First-principles data

compound & space group & system & functional & remark & result & observed \\
\hline
lanthanum oxytelluride & I4/mmm, no. 139 & +1.5% uniaxial strain along [110] & DFT (PBEsol) & - & mean atomic volume 21.7 Å³ per atom & unstrained La2O2Te (I4/mmm): volume = 22.26 Å³/atom (diffraction) \\
hafnium(IV) telluride & P-3m1, no. 164 & at 1 GPa & DFT (LDA) & without LO-TO splitting & highest Γ-point phonon frequency 191 cm⁻¹ & - \\
CrIr3 & Pm-3m & - & PBEsol+SOC & - & density of states within about 0.4 eV of the Fermi energy 0.801 states/eV per atom; largest local spin magnetic moment μ$_{spin}$ 1.666 Bohr magnetons; largest absolute orbital contribution to an atom's magnetic moment 0.051 Bohr magnetons & - \\
SiC & P3m1 & +3% uniaxial strain along [11-20] & PET-OMAD-S (machine-learned potential) & - & strain energy 12.15 meV per atom; axial stress under uniaxial loading (tensile positive) 12.34 GPa & - \\
GaIn$_2$As$_2$Sb & P3m1, no. 156 & - & DFT (r2SCAN) & without LO-TO splitting & highest Γ-point phonon frequency 218 cm⁻¹ & - \\
Ni-Au-Ag compound NiAuAg$_2$ & R3m, no. 160 & - & DFT (r2SCAN) & - & lowest ω$_{opt}$(Γ) (< 0 if imaginary) 49.20 cm⁻¹ & - \\
Ta-Ag-Al compound TaAgAl & I4mm, no. 107 & on the lattice of TaPtAl & SOGGA & - & density of states within about 0.2 eV of the Fermi energy 0.446 states/eV per atom; mean magnitude of the group velocity on the Fermi surface 4.525 10⁵ m/s; ħω_p (directional average) 4.255 eV; unscreened plasma energy in the basal plane 4.764 eV; bare c-axis plasma frequency ω$_p$,c 2.988 eV; bulk resistivity × MFP, directional mean 13.87 10⁻¹⁶ Ω m² & - \\
Sn$_5$SiO$_{12}$ & Cm, no. 8 & - & DFT (PBEsol) & - & mean high-frequency relative permittivity 3.680; n$_{avg}$ (long-wavelength limit, mean over directions) 1.918 & - \\
Fe-Ru-Cd compound Fe$_2$RuCd$_3$ & P4/mmm, no. 123 & - & AM05 & doubtful: it includes the strain energy of another functional's geometry & ΔE$_f$ 0.45 eV/atom & - \\
Sc2Cu2GeSn & P3m1 & - & SCAN & - & theoretical energy gap 0.00 eV & - \\
cesium rubidium lithium chloride CsRbLi$_4$Cl$_6$ & C2/m, no. 12 & - & SevenNet-0+D3(BJ) (machine-learned potential) & - & mean atomic volume 23.3 Å³ per atom & - \\
Sc$_3$As$_2$S & P-3m1, no. 164 & - & revTPSS & - & theoretical energy gap 0.00 eV & - \\
magnesium beryllium nitride MgBe$_2$N$_2$ & P-3m1, no. 164 & - & DFT (PBEsol) & - & C$_{33}$ 421.0 GPa; C$_{44}$ 162.4 GPa; VRH Poisson's ratio 0.153; longitudinal wave velocity of the polycrystalline aggregate 11.75 km s⁻¹; polycrystalline transverse sound velocity 7.520 km s⁻¹; Debye temperature from elastic constants 1252 K & - \\
NaAg3Br3I & Cm & - & r2SCAN+D3(BJ)-ATM & - & theoretical energy gap 2.16 eV & - \\
Pb$_6$S$_2$Se$_3$Te & P2/m, no. 10 & - & DFT (PBEsol) & - & ΔE$_f$ -0.51 eV/atom & - \\
cubic gallium(III) antimonide & - & +3.6% shear strain between [001] and [110] & N12 & without LO-TO splitting & highest Γ-point phonon frequency 223 cm⁻¹ & unstrained GaSb (zinc blende, F-43m): highest zone-centre phonon = 225.6 cm⁻¹ (Raman scattering) \\
L10 manganese aluminum & - & -1% uniaxial strain along [100] & DFT (r2SCAN) & - & cell length c 3.684 Å; volumetric mass density 5.070 g/cm^3; mean distance to the closest neighbouring atom 2.652 Å; min. Mn–1NN distance 2.652 Å; longest Mn bond length in the first coordination shell 2.710 Å; avg. transverse strain ε$_T$ 0.351 % & unstrained MnAl (P4/mmm): a = 2.773, c = 3.608 Å (powder, synchrotron X-ray diffraction); unstrained MnAl (τ (L1_0), P4/mmm): density = 5.2 g/cm³ \\
CdAt$_3$ & C2, no. 5 & - & WC & - & theoretical E$_g$ (direct) 1.486 eV & - \\
Mo-Zn-Al compound MoZn$_2$Al & P4/mmm, no. 123 & - & DFT (PBEsol) & - & bulk modulus B 152 GPa & - \\
Sr2Cu & I4/mmm & - & hybrid DFT (HSE06) & - & lowest ω$_{opt}$(Γ) (< 0 if imaginary) 55.54 cm⁻¹ & - \\
LiSc2NbO6 & R3 & - & GW (G0W0@r2SCAN) & - & theoretical E$_g$ (direct) 5.848 eV & - \\
barium magnesium oxide BaMg$_2$O$_3$ & Immm, no. 71 & +0.8% biaxial strain in the (100) plane & DFT (PBEsol) & - & lowest ω$_{opt}$(Γ) (< 0 if imaginary) 102.8 cm⁻¹; lattice thermal conductivity at 300 K, averaged over x, y and z 8.621 W/m-K; Tr(κ$_L$)/3 at 300 K with zero isotopic mass variance 8.780 W/m-K & - \\
strontium aluminum tantalate & I4/m, no. 87 & - & PET-MAD-S 1.6 (machine-learned potential) & - & C$_{44}$ 127.0 GPa; VRH Poisson's ratio 0.228; longitudinal wave velocity of the polycrystalline aggregate 7.025 km s⁻¹; polycrystalline transverse sound velocity 4.170 km s⁻¹; Debye temperature from elastic constants 603.8 K & - \\
Mn-Co-Al compound Mn$_2$CoAl & F-43m, no. 216 & -1% uniaxial strain along [001] & DFT (r2SCAN) & - & volumetric mass density 6.317 g/cm^3; mean distance to the closest neighbouring atom 2.557 Å; min. Al–1NN distance 2.557 Å; longest Al bond length in the first coordination shell 2.557 Å; avg. transverse strain ε$_T$ 0.462 % & - \\